DFT results

Compound, Symmetry, Case, Theory, Remark, Result, experiment
tetragonal Au4 Ga3 La2 Zn1, P4̄m2, "gallium-site indium (5-fold site), 1 in 12", vdW-DF3-opt1, -, density of states within about 0.4 eV of the Fermi level 0.582 states/eV per atom, -
monoclinic Cd2 Hg2 Mg5 Se10 Zn1, Pm, -, r2SCAN50, -, onset of strong absorption (10 per μm) 4.330 eV; reflectance at 589 nm 14.15 %; refractive index at 589 nm 2.206; refractive index at 193 nm 2.659; extinction coefficient at 193 nm 1.105, -
ZrMo2Ga4, I4/mmm, -, r2SCAN-L, -, density of states within about 0.4 eV of the Fermi level 0.534 states/eV per atom, -
tetragonal Al4 La1 Nb2, I4/mmm, "neutral niobium-site vacancy, 28-atom cell", LDA, -, density of states within about 0.4 eV of the Fermi level 0.703 states/eV per atom, -
monoclinic I1 Na1 O6 Pb2, P2₁/c, "oxygen-site nitrogen (site 3 of 3), 1 in 24", r2SCAN+rVV10, -, net spin moment of the cell 1 μB; largest spin moment on one atom 0.680 μB, -
tetragonal Hf1 Nb2 Si2 Zr1(1 0 0), I4mm, 5.7 Å film, HSE06, -, work function 3.9 eV, -
monoclinic Cu1 Te3 Ti1 Tl1(0 1 0), P2₁/m, 7.8 Å film, r2SCAN+SOC, -, electron affinity 4.2 eV, -
hexagonal Bi1 In1 Sb1, P6₃/mmc, -, PBEsol, -, density of states within about 0.4 eV of the Fermi level 0.532 states/eV per atom, -
TaNbWSi6, Fmm2, "neutral Si vacancy (next to 3 Nb, 5 Si, 1 Ta and 1 W), 27-atom cell", r2SCAN, -, density of states within about 0.4 eV of the Fermi level 0.362 states/eV per atom, -
tetragonal Nb1 Pd7, I4/mmm, -, HSE06, -, density of states within about 0.2 eV of the Fermi level 0.315 states/eV per atom, -
rhombohedral Mg1 Pb3 S2 Se2, R3m, "lead-site antimony (next to 6 S), 1 in 12", HSE06, -, calculated widest gap near the Fermi level 0.587 eV; calculated gap between filled and empty levels 0.000 eV, -
AgCd2GaSe4, I-42m, "(100) surface, 6.0 Å film", r2SCAN, -, calculated smallest direct gap 1.645 eV, "bulk AgCd2GaSe4 (Pmn21): band gap 1.7 eV (293 K, optical absorption edge)"
trigonal Cu2 P2 U1(112̄0), P3̄m1, 5.8 Å film, PBEsol+D3(BJ)-ATM, -, density of states within about 0.2 eV of the Fermi level 0.993 states/eV per atom; spin polarisation near the Fermi level 96.21 %; largest spin moment on one atom 1.996 μB, -
orthorhombic Ba1 Br2 Mg1 S2 Sr1, Cmcm, -, DD-RSH-CAM, -, calculated band gap 4.3 eV, -
VTaC2, P3, "Mo substituting for Ta (site 3 of 3), 1 in 9", TM, -, density of states within about 0.4 eV of the Fermi level 0.482 states/eV per atom, -
hexagonal C1 N1 Nb1 Ti1, P6̄m2, "neutral nitrogen-on-carbon antisite (next to 4 Nb and 1 Ti), 36-atom cell, from the pure elements", r2SCAN+SOC, -, defect formation energy -1.3 eV, -
hexagonal Cu1 Ge2 Mg3 Y3(101̄0), P6̄2m, 6.2 Å film, r2SCAN, doubtful, density of states within about 0.2 eV of the Fermi level 0.553 states/eV per atom, -
rhombohedral Cd3 Mg2 Se3 Te2(112̄0), R3m, 6.6 Å film, HSE06, -, calculated band gap 2.5 eV, -
trigonal Li1 Lu1 Te2(112̄0), P3̄m1, 4.2 Å film, TASK, -, ionization potential 6.1 eV, -
hexagonal Ag1 Ba2 Li1 P2, P6̄m2, -, r2SCAN+D3(BJ)-ATM+SOC, -, mean electron mass 0.45 electron masses, -
monoclinic As5 S1 Y6, C2/m, "neutral sulfur self-interstitial, 36-atom cell, from the pure elements", r2SCAN+rVV10, doubtful: it includes the strain energy of another functional's geometry, defect formation energy 1.5 eV, -
Ba2Sr2Sb2O, I4/mmm, "Bi substituting for Sb, 1 in 10", PBEsol, -, substitution energy 0.3 eV, -
tetragonal Al5 Co4 Mn1(1 0 1), P4/mmm, 11.1 Å film, CHGNet 0.3.0 (machine-learned potential), -, surface energy 1.8 J/m², -
hexagonal Ag2 Sn1, P6̄2m, "silver-site cadmium (13-fold site), 1 in 18", HSE06, -, density of states within about 0.4 eV of the Fermi level 0.269 states/eV per atom, -
orthorhombic Bi2 Pd5 Sr1, Immm, -, r2SCAN+SOC, -, density of states within about 0.2 eV of the Fermi level 0.465 states/eV per atom, -
Rh1 Ti1, -, "(001) film, about 8 Å thick, with Ni for the outermost Rh", PBEsol, -, density of states within about 0.2 eV of the Fermi level 0.990 states/eV per atom, -
monoclinic B1 Hf3 Se3, P2₁/m, "neutral boron-on-selenium antisite (5-fold site), 28-atom cell", r2SCAN, -, mean outward shift of the defect site's first shell of neighbours -0.149 Å; largest shift of a host atom 0.181 Å, -
L10 TaIr(1 1 0), -, 10.1 Å film, PBEsol, -, work function 4.7 eV, -
Na2Li2NpO5, Cm, -, PBEsol, -, net moment 0.1 μB per atom, -
monoclinic Bi1 Pd8 Pt2(1 0 0), C2/m, 20.7 Å film, r2SCAN, -, surface energy 2.0 J/m², -
triclinic Re1 Se1 Te1, P1̄, -, r2SCAN+D3(BJ), -, volume 23 Å³ per atom, -
Bi2In2Te3S3, Pm, -, rVV10, -, density 6.255 g/cm³; mean distance to the nearest neighbour 2.805 Å; lattice constant a 7.331 Å; lattice constant b 4.163 Å; lattice constant c 9.933 Å; β of the conventional cell 99.42 °, -